DFT results

compound & symmetry & system & theory & atomic volume [Å3/atom] & expt. \\
\hline
monoclinic Hf$_3$TiO$_2$ & No. 12 & - & PBEsol & 14.2 & - \\
Ga4SSeTe4 & #160 & - & r2SCAN+rVV10 & 25.0 & - \\
hexagonal W$_2$MoSe$_6$ & No. 187 & at p = 2 GPa & rev-vdW-DF2 & 20.3 & - \\
C6H4ClNO2 & P-1 & at 4.5 GPa & PET-OMat-S+D3(BJ) (machine-learned potential) & 9.1 & C6H4ClNO2 (P-1) at ambient pressure: volume = 11.04 Å³/atom (90 K, diffraction) \\
hexagonal Cs$_2$AgAuS$_2$ & No. 187 & - & LDA+SOC & 26.8 & - \\
trigonal IrCo$_4$Ni$_3$ & No. 156 & - & PBEsol & 11.1 & - \\
rhombohedral sodium hydroxide & No. 160 & - & r2SCAN & 9.7 & NaOH (P21/m): volume = 10.98 Å³/atom (diffraction) \\
NaMg2AlSeS3 & Cm & +1% biaxial strain in the (010) plane & PBEsol & 23.5 & - \\